Task: estimate the LDA (VWN) result for Ru6AgNi (P-6m2) (on the lattice of Co6AgNi).
Answer: density of states within about 0.2 eV of the Fermi level 1.193 states/eV per atom

Task: estimate the r2SCAN result for wurtzite Si₀.₅Ge₀.₅ (P6₃mc) (ε_biax = +2.4% in the (10-10) plane).
Answer: energy relative to the unstrained cell 14.52 meV/atom and mean in-plane stress, positive in tension 4.510 GPa

Task: estimate the PBE+U result for CsPtFeF₅ (Imma).
Answer: formation energy -2.28 eV/atom

Task: estimate the PBEsol result for K5CuSb2 (R-3m) (-1.2% biaxial strain in the (0001) plane).
Answer: lowest optical phonon at the zone centre (negative if imaginary) 38.78 cm⁻¹

Task: estimate the r2SCAN result for stannite-type CZTSe.
Answer: lattice constant a 5.690 Å, lattice constant c 11.42 Å, density 5.631 g/cm³ and mean distance to the nearest neighbour 2.439 Å
Experiment gives it a = 5.692 Å (polycrystal, powder X-ray diffraction) and a density of 5.67 g/cm³ (stannite, 298 K).

Q: What does r2SCAN give for ordered InP₀.₇₅As₀.₂₅ (Cm)?
A: The mean electron effective mass is 0.06 m_e.

Task: estimate the BLYP result for stishovite (silicon dioxide) (P4₂/mnm).
Answer: computed band gap 4.81 eV
As measured, it has an optical gap of 8.75 eV (single crystal, 290 K, optical absorption threshold).

Task: estimate the PBEsol result for ordered Zr₀.₇₅Ti₀.₂₅O₂ (Amm2) (P = 8 GPa).
Answer: volume 10.4 Å³/atom

Task: estimate the r2SCAN result for BeZnO2 (P3m1) (-1.5% biaxial strain in the (0001) plane).
Answer: computed smallest direct gap 2.599 eV

Q: What does LDA give for ζ′-Au₅Sn?
A: The formation energy is -0.07 eV/atom.
In experiments on it, the formation enthalpy is -34.8 kJ/mol (ζ′, hcp).

Task: estimate the PBEsol result for ZrS2 (P21/c).
Answer: lattice constant a 6.033 Å, lattice constant b 6.339 Å, lattice constant c 6.292 Å, density 4.344 g/cm³, mean distance to the nearest neighbour 2.518 Å and β of the conventional cell 99.24 °
As measured, ZrS2 (hexagonal, P-3m1) has a density of 3.82 g/cm³ (theoretical density).

Q: What does HSE06@PBE give for GaAl₂N₃ (Cm) (ε_biax = +1.5% in the (010) plane)?
A: The computed smallest direct gap is 4.483 eV.
As measured, GaAl2N3 (alloy, P63mc) has a band gap of 4.87 eV (film, optical transmittance and reflectance).